Computed values

Compound; Symmetry; System; Method; Remark; Result; experiment
BiCuSeTe; R3̄m, No. 166; -; GGA-PBEsol; -; volume 26 A^3/atom; -
Si₅Sn; P3m1, No. 156; -; BLYP; doubtful: the gap is so narrow that the bands may be inverted; electron effective mass 0.30 m_e; -
VSn; I4/mmm, No. 139; -; HISS; -; computed band gap Eg 0.0 eV; -
TaMoInC; P6̄m2, No. 187; -; PBEsol+DMFT; -; "largest long-lived d-shell local moment in the paramagnetic state 0.095 μB; maximum short-time (τ = 0) d-shell moment 1.758 μB; effective mass enhancement 1.074"; -
Mg₂LaZnP₃; P6₃/mmc, No. 194; -; GGA-PBEsol; -; E_f -0.8 eV atom⁻¹; -
In₅AlP₄As₂; P3m1, No. 156; +1.6% biaxial strain parallel to (0001); GGA-PBEsol; -; lowest zone-center optical phonon frequency (negative if imaginary) 31.78 1/cm; -
Ti2SnGeO8; Cmmm; -; r²SCAN; -; E_f -2.6 eV atom⁻¹; -
MgTe; P4₂/mnm, No. 136; -; LDA; without LO-TO splitting; ω_max(Γ) 282 1/cm; -
V₆Mo; R3̄, No. 148; biaxially strained by +3% in the (0001) plane, cell otherwise fixed; r2SCAN+rVV10; -; "density of electronic states g(E) within roughly 0.2 eV on either side of the Fermi level 1.480 states/eV per atom; E(ε) − E(0) 31.35 meV/atom; average in-plane normal stress (+ tensile, − compressive) 11.62 GPa"; -
Sn4CO; P2/m; -; MS0; -; density of electronic states g(E) within roughly 0.2 eV on either side of the Fermi level 0.291 states/eV per atom; -
CuGaSeTe; I212121; +0.8% biaxial strain in the (100) plane; GGA-PBEsol; doubtful: the gap is so narrow that the bands may be crossed or inverted; computed band gap Eg 0.1 eV; CuGaSeTe (I-42d): band gap = 1.4 eV (film, optical transmittance and reflectance)
SrW₂O₆; C2/m, No. 12; -; r²SCAN; without LO-TO splitting; ω_max(Γ) 778 1/cm; -
AgAlS₂; P3m1, No. 156; -; HSE03; -; computed direct band gap 2.728 eV; AgAlS2 (I-42d): band gap = 3.13 eV (single crystal, room-temperature gap)
CdCl2; P3m1; -; HSE06+D3(BJ); without LO-TO splitting; ω_max(Γ) 245 1/cm; -
AgIr2Sn2; P-3m1; -; r²SCAN; -; E_f 0.0 eV atom⁻¹; -
NaBiHf₂O₆; Imm2, No. 44; -2% axial strain in the [001] direction; HSE; -; "d_max from Bi to its first coordination shell 2.517 Å; mean transverse normal strain 0.579 %"; -
Ga₂Al₂In₃P₇; Imm2, No. 44; -; GGA-PBEsol; -; "average high-frequency dielectric constant 10.14; orientationally averaged refractive index in the long-wavelength limit 3.184"; -
MgMoO₄; C2/c, No. 15; -; DD-r2SCANH; -; computed direct band gap 5.553 eV; MgMoO4 (C2/m): band gap = 4.97 eV (single crystal, optical absorption edge)
Sr₄SiGeO₈; F222, No. 22; -; rigid-ion Morse (force field); -; volume 16 A^3/atom; -
LaCuSi; P6̄m2, No. 187; -; r²SCAN; -; "crystal density 5.956 g/cc; average nearest-neighbor distance 2.678 Å; a 4.172 Å; length of lattice vector c 4.264 Å; mean bond length between the Cu site and its 3 nearest neighbours 2.409 Å"; -
InGa3BAs5; R3m; on the lattice of InGa3BP5; GGA-PBEsol; -; density of electronic states g(E) within roughly 0.2 eV on either side of the Fermi level 0.045 states/eV per atom; -
Si₅C₃; R3m, No. 160; -2% axial strain in the [0001] direction; Tersoff (force field); -; volume 12 A^3/atom; -
Zr₄N; Pm3̄m, No. 221; -; r²SCAN; -; "density of electronic states g(E) within roughly 0.2 eV on either side of the Fermi level 0.794 states/eV per atom; GH 72.98 GPa; isotropic Young's modulus in the Voigt–Reuss–Hill (VRH) scheme 185.9 GPa; elastic stiffness coefficient c11 208.0 GPa; elastic stiffness coefficient c12 101.7 GPa; elastic stiffness coefficient c44 90.21 GPa"; -
BaNb2O6; C2/m; -; SevenNet-l3i5 (machine-learned potential); -; "GH 37.16 GPa; isotropic Young's modulus in the Voigt–Reuss–Hill (VRH) scheme 96.75 GPa; Poisson's ratio (Hill) 0.302; longitudinal wave velocity of the polycrystalline aggregate 5.259 km s⁻¹; polycrystalline transverse sound velocity 2.803 km s⁻¹; Debye temperature from elastic constants 367.3 K"; -